1. HfO2 (Pca21): DFT (PBEsol) cell volume per atom 11 A^3/atom; vs experiment: HfO2 (P21/c): volume 11.53 Å³/atom (diffraction)